Simulation summary

MgLaTl [P-62m], -0.8% axial strain in the [11-20] direction by DFT-PBEsol -> lattice parameter a 7.742 angstrom, unit-cell parameter c 4.798 angstrom, density 7.389 g/cm³, average nearest-neighbor distance 3.091 angstrom, minimum first-shell distance around Mg 2.980 angstrom, distance from magnesium to the furthest atom in its first coordination sphere 3.745 angstrom [measured: unstrained MgLaTl (P-62m): a = 7.813, c = 4.778 Å (diffraction)]
Gd3Ni7BP [P63/mmc] by PBE+U -> lattice parameter a 5.176 angstrom, unit-cell parameter c 14.77 angstrom
ZrTi₄N₅ [Immm], (001) in-plane biaxial strain of +2% by DFT-r2SCAN -> lattice parameter a 3.112 angstrom, b-axis lattice constant 4.422 angstrom, unit-cell parameter c 15.08 angstrom, density 5.645 g/cm³, average nearest-neighbor distance 2.144 angstrom, minimum first-shell distance around N 2.123 angstrom
YTaO₄ [P-4m2] by DFT-PBEsol -> lattice parameter a 3.555 angstrom, unit-cell parameter c 5.320 angstrom, density 8.247 g/cm³, average nearest-neighbor distance 2.097 angstrom, minimum Ta–neighbor distance d_min 2.024 angstrom [measured: YTaO4 (phase not stated): density 7.5 g/cm³ (Nb-activated phosphor)]
orthorhombic Mo₂C, (001) in-plane biaxial strain of -1% by DFT (LDA) -> lattice parameter a 4.642 angstrom, b-axis lattice constant 5.908 angstrom, unit-cell parameter c 5.191 angstrom, density 9.514 g/cm³, average nearest-neighbor distance 2.069 angstrom, minimum first-shell distance around C 2.069 angstrom [measured: Mo2C (Pbcn): a = 4.731 Å (powder XRD, on the paper's own axes); unstrained Mo2C (β, orthorhombic, Pbcn): density 9.18 g/cm³]
Cr₃Hf₂ZrN₆ [Amm2], under 4 GPa by DFT-PBEsol -> lattice parameter a 4.344 angstrom, b-axis lattice constant 4.346 angstrom, unit-cell parameter c 12.86 angstrom, density 9.414 g/cm³, average nearest-neighbor distance 2.071 angstrom, minimum first-shell distance around Zr 2.174 angstrom
CoNiSi4 [P4/mmm], +2% uniaxial strain along [001] by DFT-PBE -> lattice parameter a 3.777 angstrom, unit-cell parameter c 5.493 angstrom, density 4.873 g/cm³, average nearest-neighbor distance 2.325 angstrom, minimum first-shell distance around Si 2.320 angstrom, distance from silicon to the furthest atom in its first coordination sphere 2.800 angstrom
SnSiO₄ [F-43m], under 1.5 GPa by DFT-PBEsol -> lattice parameter a 8.105 angstrom, density 2.629 g/cm³, average nearest-neighbor distance 1.663 angstrom, minimum first-shell distance around O 1.617 angstrom, distance from oxygen to the furthest atom in its first coordination sphere 1.617 angstrom, relative volume change -1.318 %
Cd₆S₃Se₂Te [P4/mmm], under 6 GPa by DFT-PBE -> lattice parameter a 3.930 angstrom, unit-cell parameter c 16.64 angstrom, density 6.824 g/cm³, average nearest-neighbor distance 2.727 angstrom, minimum first-shell distance around S 2.732 angstrom, distance from sulfur to the furthest atom in its first coordination sphere 2.850 angstrom
Pr₆Fe₁₆Ge₇ [Fm-3m] by DFT-PBE -> lattice parameter a 12.43 angstrom
Zr₄AgCu [C2/m], +2.25% axial strain in the [010] direction by DFT-r2SCAN -> lattice parameter a 11.80 angstrom, b-axis lattice constant 3.322 angstrom, unit-cell parameter c 6.521 angstrom, density 7.246 g/cm³, average nearest-neighbor distance 2.915 angstrom, minimum first-shell distance around Zr 2.892 angstrom
zircon-type ScPO₄ [I4₁/amd], (001) in-plane biaxial strain of -0.5% by DFT-PBEsol -> lattice parameter a 6.552 angstrom, unit-cell parameter c 5.805 angstrom, density 3.729 g/cm³, average nearest-neighbor distance 1.643 angstrom, minimum first-shell distance around P 1.544 angstrom, distance from phosphorus to the furthest atom in its first coordination sphere 1.544 angstrom [measured: unstrained ScPO4 (I41/amd): a = 6.574, c = 5.791 Å (diffraction); unstrained ScPO4 (tetragonal, I41/amd): density 3.7 g/cm³]
ScIn₄GaN₆ [C2/m], (001) in-plane biaxial strain of -0.8% by DFT-PBEsol -> lattice parameter a 16.57 angstrom, b-axis lattice constant 3.195 angstrom, unit-cell parameter c 5.629 angstrom, density 7.745 g/cm³, average nearest-neighbor distance 2.229 angstrom, minimum first-shell distance around In 2.270 angstrom
c-ZrO₂ by DFT-r2SCAN -> lattice parameter a 5.089 angstrom, density 6.209 g/cm³, average nearest-neighbor distance 2.204 angstrom, minimum Zr–neighbor distance d_min 2.204 angstrom [measured: a = 5.27 Å (cubic fluorite, high-temperature phase), density 5.89 g/cm³ (cubic, single crystal, synthetic gem cubic zirconia)]
InScZnO₄ [R3m], under 4 GPa by DFT (LDA) -> lattice parameter a 3.350 angstrom, unit-cell parameter c 25.83 angstrom, density 5.737 g/cm³, average nearest-neighbor distance 1.993 angstrom, minimum first-shell distance around Zn 1.933 angstrom, distance from zinc to the furthest atom in its first coordination sphere 1.996 angstrom
CoAl₄ [I4/m] by DFT-PBEsol -> lattice parameter a 6.059 angstrom, unit-cell parameter c 3.769 angstrom, density 4.005 g/cm³, average nearest-neighbor distance 2.638 angstrom
MnS [R-3m], (10-10) in-plane biaxial strain of +3% by DFT-PBEsol -> lattice parameter a 3.542 angstrom, unit-cell parameter c 8.912 angstrom, density 4.366 g/cm³, average nearest-neighbor distance 2.515 angstrom, minimum first-shell distance around S 2.515 angstrom, distance from sulfur to the furthest atom in its first coordination sphere 2.566 angstrom [measured: unstrained MnS (α, Fm-3m): density 4.03 g/cm³ (pycnometric or direct)]
WMo₃N₄ [P-3m1], -1% axial strain in the [1-100] direction by DFT (LDA) -> lattice parameter a 2.797 angstrom, unit-cell parameter c 11.28 angstrom, density 11.39 g/cm³, average nearest-neighbor distance 2.141 angstrom, minimum first-shell distance around N 2.137 angstrom, distance from nitrogen to the furthest atom in its first coordination sphere 2.161 angstrom
CdZnW₂O₈ [P2], +1.5% axial strain in the [010] direction by DFT (LDA) -> lattice parameter a 4.753 angstrom, b-axis lattice constant 5.855 angstrom, unit-cell parameter c 4.952 angstrom, density 8.115 g/cm³, average nearest-neighbor distance 1.887 angstrom, minimum first-shell distance around Zn 2.028 angstrom
Ta₅V₂C₆Si [R3m], (0001) in-plane biaxial strain of +1% by DFT-r2SCAN -> lattice parameter a 3.138 angstrom, unit-cell parameter c 56.88 angstrom, density 11.37 g/cm³, average nearest-neighbor distance 2.203 angstrom, minimum first-shell distance around Si 2.755 angstrom, distance from silicon to the furthest atom in its first coordination sphere 3.138 angstrom
A15 Ti₃Ir by DFT-r2SCAN -> lattice parameter a 5.000 angstrom, density 8.924 g/cm³, average nearest-neighbor distance 2.574 angstrom [measured: a = 5.012 Å (A15)]
Lu₂GaScO₆ [P-6m2] by DFT (LDA) -> lattice parameter a 3.447 angstrom, unit-cell parameter c 11.79 angstrom, density 7.672 g/cm³, average nearest-neighbor distance 2.012 angstrom, minimum first-shell distance around Ga 1.874 angstrom, distance from gallium to the furthest atom in its first coordination sphere 1.990 angstrom
SmLa [R-3m], +0.75% uniaxial strain along [1-100] by DFT-PBE -> lattice parameter a 3.751 angstrom, unit-cell parameter c 18.45 angstrom, density 6.441 g/cm³, average nearest-neighbor distance 3.724 angstrom, minimum first-shell distance around Sm 3.724 angstrom, distance from samarium to the furthest atom in its first coordination sphere 3.760 angstrom
SnBiSbTe4, sheet by DFT-PBE -> lattice parameter a 4.412 angstrom, average nearest-neighbor distance 3.106 angstrom, vertical height h between the lowest and highest atoms 11.23 angstrom, minimum first-shell distance around Sb 3.029 angstrom, distance from antimony to the furthest atom in its first coordination sphere 3.222 angstrom